Calculated properties

AgScMnCl$_6$ in P312, no. 149
functional: hybrid DFT (HSE06)
V/N: 24.5 A^3/atom

CdZn$_4$STe$_4$ in I$\bar{4}$, no. 82
functional: MACE-MPA-0 (machine-learned potential)
V/N: 28.9 A^3/atom

rock-salt GaN in Fm-3m, +1% uniaxial strain along [001]
functional: GFN1-xTB (tight binding)
V/N: 11.0 A^3/atom
measured: unstrained GaN (P63mc): volume = 11.52 Å³/atom (diffraction)

CrFe4Ni in F-43m
functional: HSEsol
V/N: 12.9 A^3/atom

3R-MoS2 in R3m, +1.5% uniaxial strain along [11-20]
functional: rev-vdW-DF2
V/N: 18.0 A^3/atom
measured: unstrained MoS2 (R3m): volume = 17.73 Å³/atom (diffraction)

Lu$_2$Al$_2$GaN$_5$ in R$\bar{3}$m, no. 166
functional: PBE0
V/N: 10.5 A^3/atom

L12 Ni$_3$Fe in Pm$\bar{3}$m, no. 221, -1.2% biaxial strain in the (001) plane
functional: optB88-vdW
V/N: 10.9 A^3/atom
measured: unstrained Ni3Fe (Pm-3m): volume = 11.14 Å³/atom (diffraction)

K$_6$OPo$_2$ in P$\bar{3}$m1, no. 164
functional: DFT (r2SCAN)
V/N: 34.4 A^3/atom

Bi4S3SeTe2 in R3m
functional: DFT (LDA)
V/N: 27.5 A^3/atom

Hf8Al3Pb in P422
functional: hybrid DFT (HSE06)
V/N: 21.1 A^3/atom

Zn$_4$Pt$_2$GaSi in P$\bar{6}$m2, no. 187
functional: DFT (r2SCAN)
V/N: 15.3 A^3/atom

ScLaAgCu in F$\bar{4}$3m, no. 216
functional: DFT (PBEsol)
V/N: 21.8 A^3/atom

TaV in P4/mmm, 3 + 3 superlattice
functional: DFT (r2SCAN)
V/N: 15.8 A^3/atom

HfVSi in P4/nmm, no. 129
functional: DFT (r2SCAN)
V/N: 15.8 A^3/atom

BaAgSn3 in I4mm
functional: TM
V/N: 27.9 A^3/atom

M'-LuTaO4 in P2/c
functional: DFT (PBEsol)
V/N: 11.8 A^3/atom
measured: volume = 11.92 Å³/atom (diffraction)

cubic AuCa3N in Pm-3m, uniaxial [001] strain of +1.2%
functional: DFT (PBEsol)
V/N: 21.8 A^3/atom
measured: unstrained AuCa3N (Pm-3m): volume = 22.42 Å³/atom (diffraction)

zinc-blende gallium arsenide in F$\bar{4}$3m, no. 216, +3.6% uniaxial strain along [111]
functional: SG4
V/N: 23.1 A^3/atom
measured: unstrained GaAs (F-43m): volume = 22.59 Å³/atom (diffraction)

AlGa3N4 in Cm
functional: DFT (r2SCAN)
V/N: 11.2 A^3/atom

Lu$_2$Zr$_2$Se$_7$ in Fd$\bar{3}$m, no. 227
functional: DFT (LDA)
V/N: 25.2 A^3/atom

Au2HgGeS2Se2 in C2
functional: r2SCAN+rVV10
V/N: 24.5 A^3/atom

Sc$_2$CAs in P6$_3$/mmc, no. 194
functional: HISS
V/N: 16.1 A^3/atom

Ga2AlN3 in C2221
functional: DFT (PBEsol)
V/N: 11.1 A^3/atom

Sn$_3$Ge$_3$S$_3$Te$_2$Se in Cm, no. 8
functional: DFT (r2SCAN)
V/N: 26.4 A^3/atom

MgLuPt$_2$Al$_2$ in P$\bar{3}$m1, no. 164
functional: DFT (r2SCAN)
V/N: 17.5 A^3/atom

Cr3N2 in R-3m
functional: DFT (r2SCAN)
V/N: 8.7 A^3/atom

Ni$_5$AuSn$_6$ in R$\bar{3}$, no. 148, at 4 GPa
functional: DFT (PBEsol)
V/N: 17.1 A^3/atom

MgGeO$_3$ (magnesium metagermanate) in P2$_1$/m, no. 11
functional: r2SCAN+rVV10
V/N: 11.9 A^3/atom
measured: MgGeO3 (C2/c): volume = 10.88 Å³/atom (293 K, diffraction)

Ga$_2$SeS in R3m, no. 160, -1% biaxial strain in the (0001) plane
functional: PET-OMAD-S+D3(BJ) (machine-learned potential)
V/N: 21.1 A^3/atom

TiPt$_2$Ge$_3$ in Pm, no. 6
functional: PET-OMat-S (machine-learned potential)
V/N: 17.4 A^3/atom

CGeSi6 in R3m
functional: PET-MAD-S 1.6 (machine-learned potential)
V/N: 17.6 A^3/atom

Ba$_2$BiSbO$_6$ in R$\bar{3}$, no. 148
functional: PBEsol+U+D3(BJ)
V/N: 15.2 A^3/atom
measured: volume = 15.66 Å³/atom (diffraction)